Computed values

Task: estimate the PBE result for Ag<sub>2</sub>PdSn [No. 6].
Answer: cell volume per atom 18.3 A^3/atom

Q: What does PBE give for β-TaNO (-3.6% uniaxial strain along [001])?
A: The cell volume per atom is 10.7 A^3/atom.
In the lab, unstrained TaNO (P21/c) shows a volume of 10.66 Å³/atom (diffraction).

Task: estimate the PET-OMAD-S+D3(BJ) (machine-learned potential) result for Si<sub>2</sub>GeO<sub>6</sub> [No. 21] (-2% biaxial strain in the (001) plane).
Answer: cell volume per atom 14.3 A^3/atom

Task: estimate the vdW-DF2 result for wurtzite gallium(III) nitride (+1.5% biaxial strain in the (0001) plane).
Answer: cell volume per atom 12.9 A^3/atom
Measurements on unstrained GaN (P63mc) find a volume of 11.52 Å³/atom (diffraction).

Q: What does rVV10 give for Zn<sub>2</sub>SSe [No. 156]?
A: The cell volume per atom is 21.8 A^3/atom.

Task: estimate the optB86b-vdW result for CsCl-type AgLi [Pm-3m].
Answer: cell volume per atom 15.5 A^3/atom
In experiments on AgLi (Pm-3m), the volume is 15.90 Å³/atom (diffraction).

Task: estimate the r2SCAN+D3(BJ) result for HfSnS<sub>2</sub>Se<sub>2</sub> [No. 156] (-1.5% uniaxial strain along [11-20]).
Answer: cell volume per atom 24.2 A^3/atom

Task: estimate the CHGNet 0.3.0 (machine-learned potential) result for BaCd<sub>2</sub>P<sub>2</sub> [No. 164] (-1.6% biaxial strain in the (0001) plane).
Answer: cell volume per atom 26.0 A^3/atom

Q: What does PBEsol give for Ga<sub>2</sub>BP<sub>3</sub> [No. 44] (at 10 GPa)?
A: The cell volume per atom is 15.5 A^3/atom.

Task: estimate the PET-OMAD-S (machine-learned potential) result for MnP-type nickel germanide (+1.6% biaxial strain in the (010) plane).
Answer: cell volume per atom 13.2 A^3/atom
In the lab, unstrained NiGe (Pnma) shows a volume of 13.40 Å³/atom (diffraction).

Q: What does PET-MAD-S 1.6 (machine-learned potential) give for Ga<sub>3</sub>Al<sub>3</sub>N<sub>4</sub>As<sub>2</sub> [No. 25] (+1% uniaxial strain along [010])?
A: The cell volume per atom is 14.1 A^3/atom.

Task: estimate the r2SCAN result for SrCaSn<sub>2</sub>O<sub>6</sub> [No. 51] (Pmma order with 33% unlike pairs).
Answer: cell volume per atom 13.0 A^3/atom

Task: estimate the PBE result for cubic PbTiO3 [Pm-3m] (at 2.5 GPa).
Answer: cell volume per atom 12.3 A^3/atom
Experimentally, PbTiO3 (P4mm) at ambient pressure has a volume of 12.63 Å³/atom (diffraction).

Task: estimate the PBEsol result for V<sub>2</sub>SiN<sub>2</sub>S<sub>2</sub> [No. 187] (-1.6% biaxial strain in the (0001) plane).
Answer: cell volume per atom 11.0 A^3/atom

Q: What does LDA give for ScGe<sub>2</sub>SbSe<sub>5</sub> [No. 156]?
A: The cell volume per atom is 22.7 A^3/atom.

Task: estimate the PBE result for SiGe [No. 194].
Answer: cell volume per atom 18.3 A^3/atom

Q: What does MACE-MPA-0 (machine-learned potential) give for CdGa2Bi2 [Cmmm]?
A: The cell volume per atom is 27.6 A^3/atom.

Q: What does WC give for ZnCd5Te6 [P31m]?
A: The cell volume per atom is 32.7 A^3/atom.

Task: estimate the PET-OMAD-S (machine-learned potential) result for InAuS<sub>3</sub> [No. 9] (-1.5% biaxial strain in the (001) plane).
Answer: cell volume per atom 22.8 A^3/atom

Task: estimate the PBEsol result for Ga<sub>2</sub>AlNP<sub>2</sub> [No. 44] (at 20 GPa).
Answer: cell volume per atom 14.4 A^3/atom

Q: What does PBEsol give for ScAlCO [R-3m]?
A: The cell volume per atom is 11.5 A^3/atom.
Measurements on it find a volume of 11.55 Å³/atom (293 K, diffraction).

Task: estimate the SevenNet-0 (machine-learned potential) result for MoMnO<sub>4</sub> [No. 65] (remark: doubtful: it relaxed to a cell whose proportions differ from the given one's by over 8%).
Answer: cell volume per atom 11.9 A^3/atom
Measurements on MoMnO4 (C2/m) find a volume of 14.23 Å³/atom (diffraction).

Task: estimate the PBEsol result for CuGaAl [Fmmm] (+3% biaxial strain in the (001) plane).
Answer: cell volume per atom 15.2 A^3/atom

Task: estimate the PET-OMat-S (machine-learned potential) result for KAlMo2O8 [P-3m1].
Answer: cell volume per atom 16.6 A^3/atom

Q: What does PET-OMat-S+D3(BJ) (machine-learned potential) give for MgO [Fm-3m] (+3% biaxial strain in the (111) plane)?
A: The cell volume per atom is 9.8 A^3/atom.
Experimentally, unstrained MgO (Fm-3m) has a volume of 9.34 Å³/atom (296 K, diffraction).

Task: estimate the PBE result for BaCaTi<sub>2</sub>O<sub>6</sub> [No. 123].
Answer: cell volume per atom 12.3 A^3/atom

Task: estimate the PBE result for Mn<sub>3</sub>RhN [No. 221].
Answer: cell volume per atom 10.7 A^3/atom

Task: estimate the PBE result for AuBiSbCl [No. 160] (at 1 GPa).
Answer: cell volume per atom 33.3 A^3/atom

Task: estimate the PBE+U result for SrAgMnF6 [C2/c].
Answer: cell volume per atom 16.5 A^3/atom

Q: What does r2SCAN+SOC give for W<sub>3</sub>Nb<sub>3</sub>PtAg [No. 47]?
A: The cell volume per atom is 16.7 A^3/atom.

Q: What does r2SCAN+rVV10 give for Ta<sub>2</sub>O<sub>5</sub> (tantalum(V) oxide) [No. 59]?
A: The cell volume per atom is 13.7 A^3/atom.
As measured, Ta2O5 (Pmmm) has a volume of 12.73 Å³/atom (diffraction).

Task: estimate the PBEsol result for CrZrCN [No. 160] (-1.5% biaxial strain in the (0001) plane) (remark: not the ground state).
Answer: cell volume per atom 10.2 A^3/atom